compound; space group; case; theory; remark; result; lab value
Rh2Sr3O7; I4/mmm; -; PBEsol; -; "average DOS within approximately ±0.4 eV of the Fermi level 0.605 states/eV per atom; spin polarization P close to the Fermi level -28.91 %; highest spin moment of any atom 0.599 μB"; -
CuS; F-43m; -; PBEsol; -; "average DOS within approximately ±0.2 eV of the Fermi level 0.787 states/eV per atom; mean carrier speed at the Fermi energy 5.093 10⁵ m/s; Voigt–Reuss–Hill shear modulus 15.48 GPa; Young's modulus (Voigt–Reuss–Hill average) 44.09 GPa; elastic stiffness c11 107.7 GPa; elastic stiffness c12 91.60 GPa"; -
BiSnCa4; P4mm; -; PBE; -; mean atomic volume 34 Å^3/atom; -
Ti3NbSi2Ge2; Pmmm; -; PBE; -; calculated energy gap 0.0 eV; -
Ca6MnN5; P63/mcm; spins alternating (0001) planes; PBE; -; net magnetization 0.0 μ_B/atom; -
Ga2AlAs3; I-4m2; +1% uniaxial strain along [110]; GFN1-xTB (tight binding); -; "energy relative to the unstrained structure 0.402 meV per atom; stress along the uniaxial loading direction (positive for tension) 0.554 GPa"; -
PdCo6; P-3m1; -; WC; -; net magnetization 1.4 μ_B/atom; -
Bi2S3; -; two-dimensional structure; PBE; -; E_vac − E_VBM 6.5 eV; -
Ge2CO6; C222; -; PBEsol; -; heat of formation -1.3 eV atom⁻¹; -
ordered Ga0.5Al0.5N; R3m; external pressure of 0.5 GPa; PBE; -; mean atomic volume 11 Å^3/atom; -
Al6NP2As3; P3m1; -; LDA; -; mean atomic volume 19 Å^3/atom; -
CoNbB; P-62m; -; PBEsol; doubtful; "spin polarization P close to the Fermi level 10.80 %; highest spin moment of any atom 0.189 μB"; -
SiGe; P-3m1; -; GFN1-xTB (tight binding); -; bulk modulus B 76 GPa; -
OsS2; Pnnm; -; SevenNet-l3i5 (machine-learned potential); -; mean atomic volume 16 Å^3/atom; OsS2 (Pa-3): volume 14.79 Å³/atom (diffraction)
rock-salt ZrC; -; -; PBE; without LO-TO splitting; top zone-centre optical mode 421 cm-1; zone-centre TO phonon 13 THz (zone-centre optical mode, TO and LO not distinguished)
HfTa3O8; Immm; -; r2SCAN; -; average DOS within approximately ±0.4 eV of the Fermi level 0.367 states/eV per atom; -